{"formula": "CrAlO₂Cl₂", "sg": "Pmm2, No. 25", "case": "under uniaxial strain of +1.5% in the [010] direction", "xc": "HSE06", "magnetic moment [μB per atom]": 0.50}
{"formula": "Sr₄Fe₄O₁₁", "sg": "Cmmm, No. 65", "case": "under uniaxial strain of -3% in the [001] direction", "xc": "r2SCAN", "longest distance from Sr to its first shell of neighbours [Å]": 2.988, "mean transverse strain [%]": 0.753}
{"formula": "Al₃Ta₃N₈", "sg": "Pm, No. 6", "xc": "r2SCAN", "calculated band gap [eV]": 2.38}
{"formula": "hexagonal lanthanum trichloride", "case": "at 8 GPa", "xc": "PBEsol", "volume [Å³ per atom]": 21.9}
{"formula": "KBe₂BO₃F₂", "sg": "R32, No. 155", "case": "initialized in the C2 phase", "xc": "PBEsol", "formation energy [eV per atom]": -2.89}
{"formula": "BiSb3Se4Te2", "sg": "R3m", "xc": "PET-OMAD-S+D3(BJ) (machine-learned potential)", "lowest optical phonon at the zone centre (negative if imaginary) [cm⁻¹]": 26.90}
{"formula": "ordered AlTe₀.₅Se₀.₂₅S₀.₂₅", "sg": "Cm, No. 8", "xc": "PBE+D3(BJ)", "lowest optical phonon at the zone centre (negative if imaginary) [cm⁻¹]": 53.13}
{"formula": "RbCuH₂O₂", "sg": "C2, No. 5", "xc": "PBEsol", "remark": "doubtful", "lattice constant b [Å]": 6.282}
{"formula": "CrTaNb2N4", "sg": "R-3m", "xc": "PBEsol", "spin polarisation near the Fermi level [%]": 6.28}
{"formula": "rock-salt burnt lime", "sg": "Fm-3m, No. 225", "xc": "GW (G0W0 from PBE)", "calculated band gap [eV]": 5.95, "experiment": "band gap 7.0 eV"}
{"formula": "NbTi3Si4", "sg": "Pmmm", "xc": "LDA", "volume [Å³ per atom]": 14.2}
{"formula": "MnFePt₄Al₂", "sg": "R-3m, No. 166", "xc": "PET-OMat-S (machine-learned potential)", "formation energy [eV per atom]": -0.61}
{"formula": "MgCuTe2", "sg": "P3m1", "xc": "PET-OMat-S (machine-learned potential)", "elastic constant C44 [GPa]": 4.40}
{"formula": "FeNiCdZn", "sg": "Pmm2, No. 25", "case": "under biaxial strain of +2.4% in the (001) plane, other dimensions fixed", "xc": "PBE", "remark": "doubtful", "energy relative to the unstrained cell [meV/atom]": 11.44}
{"formula": "SnSi2Ge3", "sg": "Cm", "case": "Cm order", "xc": "MACE-MPA-0 (machine-learned potential)", "formation energy [eV per atom]": 0.07}
{"formula": "cubic caesium tin bromide", "sg": "Pm-3m, No. 221", "xc": "PBEsol+D3", "shear modulus (Hill average) [GPa]": 12.82, "Young's modulus (Hill average) [GPa]": 33.19, "elastic constant C11 [GPa]": 61.95, "elastic constant C12 [GPa]": 9.41, "elastic constant C44 [GPa]": 7.57, "Poisson's ratio (Hill average)": 0.294}
{"formula": "Ba₂LaSbO₆", "sg": "R-3, No. 148", "xc": "r2SCAN", "calculated smallest direct gap [eV]": 4.843}
{"formula": "AgAlTe₂ (silver aluminum ditelluride)", "sg": "I-42d, No. 122", "case": "biaxial ε∥ = +0.8%, (001) plane", "xc": "PBE", "lowest optical phonon at the zone centre (negative if imaginary) [cm⁻¹]": 31.19}
{"formula": "Si", "sg": "Ia-3", "xc": "MACE-MPA-0 (machine-learned potential)", "volume [Å³ per atom]": 18.4, "experiment": "volume 18.26 Å³/atom (diffraction)"}
{"formula": "Ga₂Pb", "sg": "Fd-3m, No. 227", "xc": "PET-OMat-S (machine-learned potential)", "remark": "without LO-TO splitting", "highest zone-center phonon [cm⁻¹]": 165}
{"formula": "ordered Li₀.₈Na₀.₂F", "sg": "I4/mmm, No. 139", "xc": "mBJ", "electron effective mass [electron masses]": 0.83}
{"formula": "WSnS4", "sg": "P-6m2", "xc": "PBE+D3(BJ)", "lowest optical phonon at the zone centre (negative if imaginary) [cm⁻¹]": 32.00}
{"formula": "cubic strontium molybdenum trioxide", "sg": "Pm-3m, No. 221", "case": "lattice fixed to that of BaMoO₃", "xc": "PBEsol", "bulk modulus [GPa]": 166}
{"formula": "GaAl7N8", "sg": "P4/mmm", "xc": "vdW-DF-C09", "remark": "doubtful: it includes the strain energy of another functional's geometry", "formation energy [eV per atom]": -1.50}
{"formula": "Mg3ZnO4", "sg": "Pmm2", "case": "+1.5% biaxial strain in the (010) plane", "xc": "PET-OMat-S (machine-learned potential)", "energy relative to the unstrained cell [meV/atom]": 3.472, "mean in-plane stress, positive in tension [GPa]": 3.110}
{"formula": "WNb₂Mo₃Co₇", "sg": "R3m, No. 160", "xc": "PBE", "remark": "doubtful: it includes the strain energy of another functional's geometry", "formation energy [eV per atom]": -0.06}
{"formula": "Ti4CN3", "sg": "Cmmm", "case": "-0.5% biaxial strain in the (100) plane", "xc": "PBEsol", "volume [Å³ per atom]": 9.4}
{"formula": "Hf2ZrTiO8", "sg": "Pmm2", "xc": "PBEsol", "volume [Å³ per atom]": 10.6}
{"formula": "RuNiGeSi", "sg": "P4mm, No. 99", "xc": "PBE", "volume [Å³ per atom]": 12.9}
{"formula": "ordered Zr₀.₅Ti₀.₅S₂", "sg": "P-4m2, No. 115", "case": "at 6 GPa", "xc": "PBEsol", "change in volume [%]": -5.122}
{"formula": "Sc2Hf5ZrN2", "sg": "Amm2", "case": "-2.25% biaxial strain in the (100) plane, other dimensions held", "xc": "PET-OMat-S (machine-learned potential)", "energy relative to the unstrained cell [meV/atom]": 17.15, "mean in-plane stress, positive in tension [GPa]": -6.936}
{"formula": "MnNi₂", "sg": "I4/mmm, No. 139", "xc": "SevenNet-l3i5 (machine-learned potential)", "remark": "not the ground state", "formation energy [eV per atom]": -0.09}